DFT results

## ordered Y₃GeSe₁.₅S₀.₅ (P1̄), neutral vacant Se site (site 2 of 2), 36-site supercell
PBEsol results
mean density of states in a window of roughly ±0.4 eV centred on E_F: 0.322 states/eV per atom

## ScNiGa₂ intermetallic (Cmcm)
HSE06 results
formation energy per atom: -0.72 eV per atom

## (100) AlBP₂ surface (Pmn2₁), 15.5 Å thick film
PBEsol results
computed minimum direct band gap: 1.416 eV

## Ca₃Ag₂Al₇ intermetallic (R3̄m), neutral vacant Ca site (16-fold site), 48-site supercell
r²SCAN results
mean outward relaxation of the nearest neighbours around the defect: -0.026 Å
largest displacement of a host atom: 0.118 Å

## Mg₂Y intermetallic (I4₁/amd), Lu-on-Y substitution, substitution level 1/8
r²SCAN results
a-axis lattice constant: 4.773 Å
unit-cell parameter c: 27.47 Å
average bond length at the dopant site (12 nearest neighbors): 3.323 Å
ΔV_atom/V_atom: -0.680 %

## magnesium zinc nickel oxide (Mg₂ZnNiO₄) (Cmmm)
r²SCAN results
remark: not the ground state
cell volume per atom: 9.3 Å³ per atom

## Ga4SeS3 (C2/m)
PET-OMat-S+D3(BJ) (machine-learned potential) results
formation energy per atom: -0.68 eV per atom

## Bi4Sb2SeTe8, sheet
PBEsol+D3(BJ) results
ionization potential (IP): 5.23 eV

## dreyerite (BiO₄V), Zr-on-Bi substitution, substitution level 1/6
r²SCAN results
remark: doubtful: the cell isn't fully relaxed
total spin magnetic moment of the cell: 1 Bohr magnetons
maximum local spin moment: 0.273 Bohr magnetons

## L12 TaIr3 (Pm-3m)
TM results
cell volume per atom: 14.7 Å³ per atom
expt.: volume 14.67 Å³/atom (diffraction)

## Cd5HgSeTe5 (P3m1), Sb substituting for Hg, 1 in 4
HSE06 results
remark: doubtful: a missing or small moment may come from starting with too little spin, or none
computed largest energy gap near the Fermi level: 0.676 eV
computed HOMO-LUMO gap: 0.000 eV
total spin magnetic moment of the cell: 0.000 Bohr magnetons
maximum local spin moment: 0.000 Bohr magnetons

## Co₆GaAl₅ intermetallic (Cmmm), (010) facet, 12.0 Å thick film
OFR2 results
mean density of states in a window of roughly ±0.2 eV centred on E_F: 0.517 states/eV per atom

## AsCu₄LaP₂ (P4/nmm)
vdW-DF-C09 results
mean density of states in a window of roughly ±0.4 eV centred on E_F: 0.184 states/eV per atom

## LaCoSb2 (P4/nmm), (101) surface, 8.0 Å film
r²SCAN results
computed E_gap: 0.00 eV

## lanthanum nickel indium germanide (La₃NiIn₃Ge₂) (P6̄2m)
r²SCAN results
a-axis lattice constant: 7.553 Å
unit-cell parameter c: 4.441 Å
volumetric mass density: 7.305 g/cm^3
mean NN distance: 2.929 Å
minimum atomic pair distance r_min: 2.831 Å

## silver manganese titanium sulfide (AgMnTiS₄) (Imma), Pt-on-Ag substitution, substitution level 1/4
LDA results
mean density of states in a window of roughly ±0.4 eV centred on E_F: 0.571 states/eV per atom
total spin magnetic moment of the cell: 0.027 Bohr magnetons
maximum local spin moment: 2.627 Bohr magnetons